Q: What does WC give for orthorhombic CoNiGe2 [Pmn2_1, No. 31]?
A: The D(E) averaged from about 0.2 eV below to about 0.2 eV above EF is 0.401 states/eV per atom.

Task: estimate the PET-OMat-S (machine-learned potential) result for orthorhombic CoAl2 [Fddd, No. 70] (remark: without LO-TO splitting).
Answer: maximum zone-center phonon frequency (no LO-TO splitting) 400 1/cm

Task: estimate the DFT (PBEsol) result for monoclinic Li2Mn2CoO8 [C2/m, No. 12] (remark: doubtful).
Answer: smallest first-neighbour distance of oxygen 1.822 Å and maximum distance from O to its first-shell neighbors 1.969 Å

Q: What does DFT-LDA give for rhombohedral PbGe2C [R3m, No. 160] ((11-20) biaxial strain, ε∥ = +1.6%, ε⊥ = 0)?
A: The D(E) averaged from about 0.2 eV below to about 0.2 eV above EF is 0.074 states/eV per atom, the E_strained − E_unstrained is 6.349 meV/atom and the avg. in-plane stress (+ = tension) is 3.099 GPa.

Q: What does DFT (PBEsol) give for Cr3SnO8 [C2/m] (at 9 GPa)?
A: The D(E) averaged from about 0.4 eV below to about 0.4 eV above EF is 0.299 states/eV per atom, the spin polarization around the Fermi energy is 97.73 % and the largest on-site spin moment is 2.018 μ_B.

Q: What does MACE-MPA-0 (machine-learned potential) give for LaScSi2O7 [C2]?
A: The formation energy per atom is -3.35 eV per atom.

Task: estimate the MS2 result for tetragonal CSi3 [P-4m2, No. 115] (pressurized to 9 GPa).
Answer: calculated Eg 0.00 eV

Task: estimate the GFN1-xTB (tight binding) result for orthorhombic CSi15 [Amm2, No. 38] (remark: without LO-TO splitting).
Answer: maximum zone-center phonon frequency (no LO-TO splitting) 523 1/cm

Task: estimate the r2SCAN meta-GGA result for orthorhombic TaP2VO10 [Amm2, No. 38].
Answer: reciprocal of the direction-averaged inverse hole effective mass 1.253 m_e

Task: estimate the DFT (PBEsol) result for orthorhombic indium antimonide [Immm, No. 71] ((100) biaxial strain, ε = -1%).
Answer: mean atomic volume 26.1 A^3/atom
Experiment gives unstrained InSb (F-43m) a volume of 33.85 Å³/atom (diffraction).

Q: What does PET-OMat-S+D3(BJ) (machine-learned potential) give for rhombohedral Sc2Y2AlN5 [R3m, No. 160] (pressurized to 5 GPa)?
A: The mean atomic volume is 11.6 A^3/atom.

Q: What does HSEsol give for trigonal AsGe2BiSe5 [P3m1, No. 156] (keeping the SbGe2BiSe5 lattice) (remark: doubtful: the step to a band edge, which was taken from another method's bands, may not hold here)?
A: The calculated Eg is 0.29 eV.

Q: What does EAM (force field) give for Ta3Al [Pm-3n] (remark: without LO-TO splitting)?
A: The maximum zone-center phonon frequency (no LO-TO splitting) is 240 1/cm.

Q: What does DFT (PBE) give for Cd4SSeTe2 [P3m1]?
A: The formation energy per atom is -0.51 eV per atom.

Task: estimate the DFT (PBEsol) result for V6AlSiC4 [P-6m2].
Answer: D(E) averaged from about 0.4 eV below to about 0.4 eV above EF 0.558 states/eV per atom

Task: estimate the PBE+SOC result for L10 PtZn (pressurized to 3 GPa).
Answer: calculated Eg 0.00 eV

Q: What does r2SCAN meta-GGA give for monoclinic In2Al3SbAs4 [Cm, No. 8]?
A: The mass per unit volume is 4.660 g/cc, the mean nearest-neighbour distance is 2.517 Å, the lattice constant a is 21.90 Å, the cell length b is 4.187 Å, the lattice constant c is 5.903 Å and the β (conventional cell) is 105.4 degrees.

Q: What does WC give for AgCuPdSn [Pm]?
A: The calculated Eg is 0.00 eV.

Q: What does rev-vdW-DF2 give for trigonal Sc2Ge2Te5 [P-3m1, No. 164] ((0001) biaxial strain, ε = -2.4%)?
A: The mean atomic volume is 27.6 A^3/atom.

Task: estimate the DFT (PBEsol) result for Ag3AuCu2Sn2 [Amm2] (-1.5% biaxial strain in the (001) plane).
Answer: maximum distance from Cu to its first-shell neighbors 3.161 Å and lattice strain perpendicular to the (001) planes 2.218 %

Task: estimate the revTPSS result for cubic magnesium peroxide [Fm-3m, No. 225] (remark: doubtful: it includes the strain energy of another functional's geometry).
Answer: formation energy per atom -1.06 eV per atom
As measured, MgO2 (Pa-3) has a formation enthalpy of -148.9 kcal/mol (298 K).

Task: estimate the DFT (PBE) result for an ultrathin sheet of MoSeTe (remark: doubtful).
Answer: ionization potential 5.50 eV

Q: What does DFT (PBE) give for trigonal Ga3PAs2 [P3m1, No. 156] (pressurized to 4 GPa)?
A: The mean atomic volume is 21.5 A^3/atom.

Task: estimate the DFT (PBEsol) result for LaY [P-6m2] (+2.4% biaxial strain in the (0001) plane).
Answer: lattice constant a 3.698 Å, lattice constant c 5.720 Å, mass per unit volume 5.585 g/cc, mean nearest-neighbour distance 3.569 Å, smallest first-neighbour distance of yttrium 3.569 Å and maximum distance from Y to its first-shell neighbors 3.698 Å